[PBEsol] CuAgAs2S2 (Pmc21), 1 + 1 superlattice: V/N = 20.8 A^3/atom
[PET-OMAD-S (machine-learned potential)] AsGa4P2Sb (Cm), m/n superlattice, m = 1, n = 1: V/N = 22.7 A^3/atom
[PET-OMAD-S (machine-learned potential)] AgLiMgY (Pmm2), m/n superlattice, m = 4, n = 4: V/N = 21.0 A^3/atom
[MACE-MPA-0 (machine-learned potential)] MoWPt4Pd4 (P21/m), 2 + 2 superlattice: V/N = 15.3 A^3/atom
[PBEsol] Fe2NbNi4Ta (P4/mmm), m/n superlattice, m = 1, n = 1: V/N = 11.8 A^3/atom
[HSE06] chalcopyrite As2CdSi (I-42d): V/N = 23.9 A^3/atom
[PET-OMat-S (machine-learned potential)] CoFe2Mn (P4/mmm), m/n superlattice, m = 1, n = 1: V/N = 11.3 A^3/atom
[HSE06] Mg2Zn2SSe3 (Cm): V/N = 23.8 A^3/atom
[PBEsol] CdSe (P6_3/mmc): V/N = 22.8 A^3/atom [experiment: CdSe (P63mc): volume 28.05 Å³/atom (diffraction)]
[PET-OMat-S (machine-learned potential)] HfZrW2Si2 (Fmm2): V/N = 16.3 A^3/atom
[SG4] Mo8NbTa (P4/m), m/n superlattice, m = 1, n = 1: V/N = 15.8 A^3/atom
[rMS-RPBEl] HfCrCu6 (P4/mmm), 1 + 1 superlattice: V/N = 13.5 A^3/atom
[PBEsol] purple plague (Al2Au): V/N = 18.0 A^3/atom [experiment: volume 18.00 Å³/atom (diffraction)]
[LDA] CoNbSi (F-43m): V/N = 14.1 A^3/atom
[WC] FMgPSr (P4/nmm): V/N = 19.4 A^3/atom
[r2SCAN] rock-salt SnTe (Fm-3m): V/N = 32.4 A^3/atom [experiment: volume 31.45 Å³/atom (diffraction)]
[r2SCAN+rVV10] GeIrPdSiTi2 (Pm), m/n superlattice, m = 1, n = 1: V/N = 14.8 A^3/atom
[PET-OMat-S (machine-learned potential)] ZrTiSi4 (Amm2), 1 + 1 superlattice: V/N = 15.6 A^3/atom
[r2SCAN] Co2GeLaSiZr (P2/c), m/n superlattice, m = 2, n = 2: V/N = 17.9 A^3/atom
[LDA] Mg2TiVIr2Zn2 (P-4m2), 1 + 1 superlattice: V/N = 14.1 A^3/atom
[optPBE-vdW] Cr2W (Fd-3m): V/N = 13.2 A^3/atom
[PBEsol] AlAu2Hf4In (P4/mmm), m/n superlattice, m = 1, n = 1: V/N = 18.9 A^3/atom
[r2SCAN] Ba2BiOSbSr2 (I4mm), m/n superlattice, m = 1, n = 1: V/N = 35.0 A^3/atom
[HSE06] As4BaIn4Sr3 (I4mm): V/N = 32.1 A^3/atom
[r2SCAN] KRbBr2F2 (Cmmm), 1 + 1 superlattice: V/N = 25.3 A^3/atom
[PBEsol] CaGeMgN4Si (I-4), m/n superlattice, m = 1, n = 1: V/N = 11.7 A^3/atom
[PET-OMAD-S+D3(BJ) (machine-learned potential)] KBaSb (P63/mmc): V/N = 35.2 A^3/atom
[PBEsol] Sn2Ti3Zr3 (P-3m1), m/n superlattice, m = 2, n = 2: V/N = 19.4 A^3/atom
[SevenNet-l3i5 (machine-learned potential)] SrCaAu2Zn2 (Pmc21), 1 + 1 superlattice: V/N = 23.2 A^3/atom
[PBEsol] lautite (AsCuS) (Pnma): V/N = 19.0 A^3/atom [experiment: volume 19.35 Å³/atom (298 K, diffraction)]
[PET-OMAD-S (machine-learned potential)] Nb5Pd (P4/mmm): V/N = 17.1 A^3/atom
[EAM (force field)] TaW3 (Immm): V/N = 16.3 A^3/atom